First-principles data

At the EAM (force field) level, Ag8CuNi (Cmmm) (biaxial ε_∥ = -1.5%, (001) plane) shows a volume of 16.0 Å³/atom.
According to DFT-HSE06, SrAuPtSi2 (I-4m2) has a formation energy of -0.66 eV/atom.
At the DFT-PBEsol level, La10PN (P2/m) shows a bulk modulus of 28 GPa.
At the MACE-MPA-0+D3(BJ) (machine-learned potential) level, ordered Hg0.75Zn0.25Te (Amm2) (remark: without LO-TO splitting) shows a highest zone-center phonon of 159 cm-1.
According to DFT-PBEsol, TaNbWC2 (P2/m) has a density of 13.15 g/cm³, a mean distance to the nearest neighbour of 2.144 Å, a lattice constant a of 5.338 Å, a lattice constant b of 3.084 Å, a lattice constant c of 7.603 Å and a β of the conventional cell of 103.6 °.
According to PET-OMAD-S (machine-learned potential), ordered Hf0.5Zr0.5RuSn (P-4m2) has a lowest optical phonon at the zone centre (negative if imaginary) of 64.27 cm⁻¹.
According to DFT (LDA), ZnAlSbTe (R3m) (-2% uniaxial strain along [1-100]) has a calculated smallest direct gap of 0.885 eV.
According to rVV10, VS2 (R3m) (uniaxial ε_[1-100] = -3.6%, ε_⊥ = 0) (remark: without LO-TO splitting) has a highest zone-center phonon of 408 cm-1. In the lab, unstrained VS2 (P-3m1) shows a highest zone-centre phonon of 390 cm⁻¹ (powder, 5 K, far-infrared absorption in a CsI pellet).
According to DFT-PBEsol, InMnGaF6 (P312) ((0001) biaxial strain, ε_∥ = +3%, ε_⊥ = 0) has a magnetic moment of 0.56 μB/atom.
According to DFT-HSE06, Pt7Ni2 (P-31m) has a formation energy of -0.27 eV/atom.
According to DFT-HSE06, Sr2AlFeO6 (Fm-3m) (remark: not the ground state) has a volume of 10.7 Å³/atom.
According to DFT-PBEsol, Mg3Hg2Se5 (I-4m2) (remark: without LO-TO splitting) has a highest zone-center phonon of 309 cm-1.
At the DFT-PBEsol level, SrZnO2 (R-3m) ((10-10) biaxial strain, ε_∥ = +2%, ε_⊥ = 0) shows a lowest optical phonon at the zone centre (negative if imaginary) of 111.8 cm⁻¹, a mean electronic relative permittivity of 3.397 and a long-wavelength refractive index (mean over directions) of 1.843.
According to DFT-PBEsol, Al6Si5 (R-3c) ((0001) biaxial strain, ε_∥ = -2.4%, ε_⊥ = 0) has an energy relative to the unstrained cell of 13.10 meV/atom and a mean in-plane stress, positive in tension of -4.807 GPa.
At the HSE12+SOC level, LaScGa4 (P6/mmm) shows a density of states within about 0.2 eV of the Fermi level of 0.423 states/eV per atom.
At the DFT-PBEsol level, Ag3TiF7 (Cm) shows a formation energy of -2.02 eV/atom.